DFT results

| Compound | Symmetry | Case | Method | Remark | top zone-centre optical mode [cm-1] | measured |
|---|---|---|---|---|---|---|
| wurtzite SiGe | P6_3mc, hexagonal | uniaxial strain ∥ [0001]: -3.6%, transverse dimensions constant | DFT (LDA) | without LO-TO splitting | 435 | Si0.5Ge0.5 (diamond-type random alloy, Fd-3m): highest zone-centre phonon = 490 cm⁻¹ (film, 300 K, Raman scattering) |
| akimotoite (MgSiO3) | R-3, rhombohedral | uniaxially strained by -2% along [0001] | rigid-ion Morse (force field) | without LO-TO splitting | 936 | unstrained MgSiO3 (R-3): highest zone-centre phonon = 802 cm⁻¹ (powder, 293 K, Raman spectroscopy) |
| WMo | Cmme | +1% biaxial strain in the (010) plane | DFT (PBE) | without LO-TO splitting | 240 | - |
| rock-salt SrTe | Fm-3m | -1.6% biaxial strain in the (001) plane | DFT (PBEsol) | without LO-TO splitting | 135 | - |
| Zn3CdO4 | P3m1, trigonal | uniaxially strained by +4.5% along [0001] | DFT (LDA) | without LO-TO splitting | 591 | - |
| YCs2AsSe | P-6m2, hexagonal | - | PET-OMat-S (machine-learned potential) | doubtful: it relaxed to a cell whose proportions differ from the given one's by over 8%; without LO-TO splitting | 220 | - |
| 4H-Ge | P63/mmc | - | GFN1-xTB (tight binding) | without LO-TO splitting | 227 | Ge (diamond, Fd-3m): highest zone-centre phonon = 300.7 cm⁻¹ (single crystal, 298 K, Raman scattering) |
| ZnMgO2 | Cm, monoclinic | under an applied pressure of 12 GPa | DFT (PBEsol) | without LO-TO splitting | 628 | - |
| PbMg | Pmma, orthorhombic | -1.5% (001) biaxial strain | DFT (r2SCAN) | without LO-TO splitting | 177 | - |
| elpasolite LuNaCs2Cl6 | - | - | DFT (PBE) | without LO-TO splitting | 275 | - |
| GaSb-I | - | - | DFT (PBEsol) | without LO-TO splitting | 222 | highest zone-centre phonon = 226 cm⁻¹ (by Raman scattering, on a bulk sample) |
| TiZr3Se8 | Amm2, orthorhombic | - | DFT (PBE) | without LO-TO splitting | 291 | - |
| Cu2GaAl2 | P3m1 | - | MACE-MPA-0 (machine-learned potential) | without LO-TO splitting | 306 | - |
| Al6CuPt2 | I4/mmm, tetragonal | - | DFT (PBE) | without LO-TO splitting | 302 | - |
| GaCaGeH | P3m1, trigonal | +1% (0001) biaxial strain | DFT (PBE) | without LO-TO splitting | 1154 | - |
| In4SeS3 | Pm, monoclinic | - | PET-OMat-S (machine-learned potential) | doubtful: it relaxed to a cell whose proportions differ from the given one's by over 8%; without LO-TO splitting | 308 | - |
| chalcopyrite CuGaSe2 | I-42d | +1% biaxial strain in the (001) plane | DFT (PBE) | without LO-TO splitting | 226 | unstrained CuGaSe2 (I-42d): highest zone-centre phonon = 257 cm⁻¹ (polarised infrared reflectivity) |
| ZrSiO4 | Cmmm, orthorhombic | - | DFT (PBEsol) | without LO-TO splitting | 834 | ZrSiO4 (zircon, tetragonal, I41/amd): highest zone-centre phonon = 1008 cm⁻¹ (Raman spectroscopy) |
| ScTlS2 | P63/mmc | +2.4% biaxial strain in the (10-10) plane, other dimensions held | DFT (PBE) | without LO-TO splitting | 338 | - |
| ZrGeO4 | Cmmm, orthorhombic | under an applied pressure of 4.5 GPa | DFT (PBEsol) | without LO-TO splitting | 806 | ZrGeO4 (I41/a) at ambient pressure: highest zone-centre phonon = 802 cm⁻¹ (powder, Raman spectroscopy) |
| Ga2AlIn3P6 | P31m, trigonal | +2% (0001) biaxial strain | DFT (PBEsol) | without LO-TO splitting | 401 | - |
| PdSr2O3 | Immm, orthorhombic | ε_biax = +1.5% in the (100) plane, all other strains zero | DFT (PBE) | without LO-TO splitting | 535 | - |
| 2H-AlP | - | +1% (0001) biaxial strain | DFT (PBE) | without LO-TO splitting | 422 | - |
| ε-FeSi | P213 | - | DFT (PBEsol) | without LO-TO splitting | 482 | highest zone-centre phonon = 436 cm⁻¹ (cubic B20, Raman scattering) |
| Co4FeDy | P-6m2, hexagonal | - | PET-OMat-S (machine-learned potential) | without LO-TO splitting | 294 | - |
| NiPtSi4 | R-3m, rhombohedral | - | PET-OMat-S (machine-learned potential) | without LO-TO splitting | 361 | - |
| cinnabar HgTe | - | - | PET-MAD-S 1.6 (machine-learned potential) | without LO-TO splitting | 181 | HgTe (zinc blende, F-43m): highest zone-centre phonon = 116 cm⁻¹ (film, 1.5 K, resonant Raman scattering) |
| PtTiSi | F-43m, cubic | - | DFT (PBE) | without LO-TO splitting | 282 | - |
| Al2YLaO6 | R32, rhombohedral | - | DFT (PBE) | without LO-TO splitting | 729 | - |
| Al3PAs2 | Imm2, orthorhombic | - | GFN1-xTB (tight binding) | without LO-TO splitting | 404 | - |
| RuAl3Ti4 | Im-3m, cubic | - | DFT (PBEsol) | without LO-TO splitting | 373 | - |
| ZnSiN2 | R3m, rhombohedral | +1.5% (0001) biaxial strain | MACE-MPA-0 (machine-learned potential) | without LO-TO splitting | 952 | - |